Calculated properties

formula	space group	case	functional	remark	result	measured
Mn₃Si	Pm3̄n, No. 223	-	LAK	doubtful	volume per atom 15.2 Å3/atom	Mn3Si (Fm-3m): volume 11.67 Å³/atom (diffraction)
Co2Cu2Ni	P-1	P-1 order with 61% unlike pairs	r²SCAN	-	volume per atom 11.1 Å3/atom	-
2H-BaNiO3	P63/mmc	-	vdW-DF3-opt2	-	effective mass of electrons 1.34 m₀	-
Ti₂InGe	P4/mmm, No. 123	-	vdW-DF-C09	-	density of states within about 0.2 eV of the Fermi energy 0.504 states/eV per atom; average Fermi velocity 3.931 10⁵ m/s	-
Ag₂HfWO₆	R3, No. 146	-	r²SCAN	-	calculated E_gap 2.38 eV	-
Cl	Cmce	-	evGW0@r2SCAN	-	calculated E_gap 6.99 eV	-
Ag₂HgSnSe₃Te	Cm, No. 8	-	HSE06	-	effective mass of electrons 0.06 m₀	-
Co2N	P-31m	-	r²SCAN	-	ρ 8.223 g/cm^3; average nearest-neighbor distance ⟨dNN⟩ 1.882 Å; cell parameter a 4.675 Å; unit cell dimension c 4.221 Å; minimum Co–neighbor distance d_min 1.882 Å	Co2N (Pnnm): density 7.66 g/cm³ (X-ray density)
Co3AgCu4	Pmm2	-	EAM (force field)	-	shear modulus (VRH average) 38.93 GPa; E_Hill 105.8 GPa; ν (Hill average) 0.359; longitudinal sound velocity vl (polycrystalline) 4.439 km s⁻¹; polycrystalline transverse sound velocity 2.079 km s⁻¹; Debye temperature (elastic) 300.9 K	-
KNaCdSnS₄	C2, No. 5	-	HSE06	doubtful: it includes the strain energy of another functional's geometry	total energy with respect to the I4̄ configuration with 100% unlike-atom pairs 99.64 meV/atom	-
RbIBr₆	R3̄m, No. 166	-	LDA	-	photon energy at which the absorption coefficient reaches 10 μm⁻¹ 0.923 eV; R(589 nm) 55.99 %; index of refraction at 589 nm 1.313; extinction coefficient at 589 nm 2.566; index of refraction at 193 nm 2.023; extinction coefficient at 193 nm 0.296	-
TiNbSi₄	F222, No. 22	-3.6% uniaxial strain along [010], other dimensions held	LDA	-	density of states within about 0.2 eV of the Fermi energy 0.254 states/eV per atom	-
CO₂	Pbcn, No. 60	at 1.5 GPa	LDA	-	hole effective mass mh* harmonically averaged over directions 2.181 m₀	-
Mg7MnO8	P4/mmm	+1% uniaxial strain along [110]	PBEsol	-	R(589 nm) 9.699 %; index of refraction at 589 nm 1.905; extinction coefficient at 589 nm 0.002; index of refraction at 193 nm 2.001; extinction coefficient at 193 nm 0.495	-
CdHgZnTe3	P3m1	-	LDA	-	bulk modulus B 56 GPa	-
LaAgSbF	P4/nmm, No. 129	on the lattice of LaAgAsF	WC	-	density of states within about 0.2 eV of the Fermi energy 0.050 states/eV per atom	-